compound  symmetry  case  theory  remark  result  measured
AgAl2B6  P6/mmm  -  rSCAN  -  density of states within about 0.2 eV of the Fermi energy 0.171 states/eV per atom  -
3C-SiC  F-43m  +0.5% biaxial strain in the (111) plane  MACE-MPA-0 (machine-learned potential)  -  volume per atom 10.6 Å3/atom  unstrained SiC (F-43m): volume 10.35 Å³/atom (diffraction)
monoclinic K2H2Se  C2/c, monoclinic  -  MACE-MPA-0 (machine-learned potential)  -  Voigt–Reuss–Hill shear modulus 4.80 GPa; Young's modulus (Voigt–Reuss–Hill average) 12.83 GPa; Poisson's ratio (Hill) 0.335; longitudinal sound velocity vl (polycrystalline) 3.017 km s⁻¹; transverse acoustic velocity vT in polycrystalline form 1.502 km s⁻¹; elastic Debye temperature θD 172.0 K  -
tetragonal ordered Mg0.5Hg0.5F2  P4/mmm, tetragonal  -  AK13  -  average electron effective mass 0.68 m_e  -
tetragonal AlHf4N4  I4/m, tetragonal  pressurized to 8 GPa  GGA-PBEsol  without LO-TO splitting  highest Γ-point phonon frequency 591 1/cm  -
cubic Ra2ZrSnO6  Fm-3m, cubic  -1% equibiaxial strain in (001)  r²SCAN  -  wavenumber of the lowest-lying optical phonon at the Brillouin zone centre (negative if imaginary) 97.67 1/cm; average electronic part of the relative permittivity 4.369; n_avg (long-wavelength limit, mean over directions) 2.090; birefringence (ne − no) 0.000  -
tetragonal TaMn2  I4/mmm, tetragonal  -  SCAN  -  volume per atom 12.9 Å3/atom  TaMn2 (P63/mmc): volume 13.26 Å³/atom (diffraction)
TaMoW6  Cmmm  -  PET-OMat-S (machine-learned potential)  -  formation energy -0.05 eV/atom  -
rhombohedral Ba2Cd3Ag  R-3m, rhombohedral  -  TPSS  doubtful: it includes the strain energy of another functional's geometry  formation energy -0.24 eV/atom  -
tetragonal InO (indium monoxide)  I4/mmm, tetragonal  pressurized to 8 GPa  PET-OMat-S (machine-learned potential)  -  volume per atom 17.5 Å3/atom  -
monoclinic Pt4Au  C2/m, monoclinic  -  GGA-PBEsol  -  wavenumber of the lowest-lying optical phonon at the Brillouin zone centre (negative if imaginary) 34.94 1/cm  -
K2Mg2PBi  P4mm  -  GGA-PBEsol  doubtful  average electronic part of the relative permittivity 8.528; average κL at 300 K 1.947 W m⁻¹ K⁻¹; phonon thermal conductivity perpendicular to the c-axis at 300 K 2.433 W m⁻¹ K⁻¹; c-axis κ_lat at 300 K 0.975 W m⁻¹ K⁻¹; average lattice thermal conductivity of the isotopically pure crystal at 300 K 1.960 W m⁻¹ K⁻¹; n_avg (long-wavelength limit, mean over directions) 2.920  -
rhombohedral HgSnCl6  R-3, rhombohedral  -  HSE  -  formation energy -0.82 eV/atom  -
Hf2SnBiSb2  Cm  -  HSE03  -  volume per atom 24.4 Å3/atom  -
4H-Ge  P63/mmc  +3.6% biaxial strain in the (11-20) plane  r²SCAN  -  εzz (z normal to the (11-20) plane) -1.148 %  -
tetragonal Y2AsN  P4/mmm, tetragonal  pressurized to 2.5 GPa  GGA-PBEsol  -  volume per atom 18.9 Å3/atom  -
AuNi7  Fm-3m  -  EAM (force field)  -  longitudinal sound velocity vl (polycrystalline) 4.907 km s⁻¹; transverse acoustic velocity vT in polycrystalline form 2.531 km s⁻¹; elastic Debye temperature θD 372.3 K  -
tetragonal Mg2Pb2SeTe3  P-4m2, tetragonal  -  r²SCAN+rVV10  -  formation energy -0.63 eV/atom  -
trigonal ordered Rb0.5Na2.5P  P3m1, trigonal  -  r²SCAN  -  mass density 2.017 g/cm³; nearest-neighbor distance averaged over all atoms 2.948 Å; unit cell dimension a 4.957 Å; average distance from the Na site to its first coordination shell 3.215 Å  -
tetragonal ordered Sn0.1Ge0.3Si0.6  I-4m2, tetragonal  uniaxial strain ∥ [110]: -2%  GGA-PBEsol  -  wavenumber of the lowest-lying optical phonon at the Brillouin zone centre (negative if imaginary) 61.09 1/cm  -
rhombohedral ordered Cd0.4Zn0.6Te  R3m, rhombohedral  -  PET-OMAD-S (machine-learned potential)  -  volume per atom 30.4 Å3/atom  -
monoclinic Sn2PtS4Se2  C2/m, monoclinic  +1% equibiaxial strain in (100), other strain components zero  rVV10  -  strain energy 1.681 meV/atom; mean biaxial stress (tension positive) 1.127 GPa  -
hexagonal Hf2In  P6_3/mmc, hexagonal  -  HSE  -  elastic Debye temperature θD 252.9 K  -
Mo  Im-3m  -  LDA  -  volume per atom 15.1 Å3/atom  volume 15.58 Å³/atom (diffraction)
B4P2AsSb  P-4m2  -1.5% uniaxial strain along [001]  PBE0  -  calculated min. direct gap 2.229 eV  -
tetragonal CoPd7  I4/mmm, tetragonal  -  r²SCAN  without LO-TO splitting  highest Γ-point phonon frequency 220 1/cm  -
trigonal YAgSeS  P3m1, trigonal  -  CHGNet 0.3.0 (machine-learned potential)  -  volume per atom 25.2 Å3/atom  -
orthorhombic NbPdGeSi  Pmn2_1, orthorhombic  -  r²SCAN  without LO-TO splitting  highest Γ-point phonon frequency 361 1/cm  -
gamma-H2CdO2  -  +1% equibiaxial strain in (001)  GGA-PBEsol  without LO-TO splitting  highest Γ-point phonon frequency 3643 1/cm  unstrained H2CdO2 (P-3m1): highest zone-centre phonon 3607 cm⁻¹ (powder, infrared absorption)
tetragonal PdPt3Zn4  P4/mmm, tetragonal  -  HISS  -  density of states within about 0.2 eV of the Fermi energy 0.153 states/eV per atom  -
trigonal SrMgCdH6  P312, trigonal  -  SCAN+rVV10  -  average electron effective mass 0.47 m_e  -
tetragonal TiMo2N  P4/nmm, tetragonal  -  LDA  -  volume per atom 12.3 Å3/atom  -